How well do first-principles methods describe BaNd2Mo4O16 (C2/c)?

Volume: expt.: 14.38 Å³/atom (diffraction) | calculated: r²SCAN 14.53 Å³/atom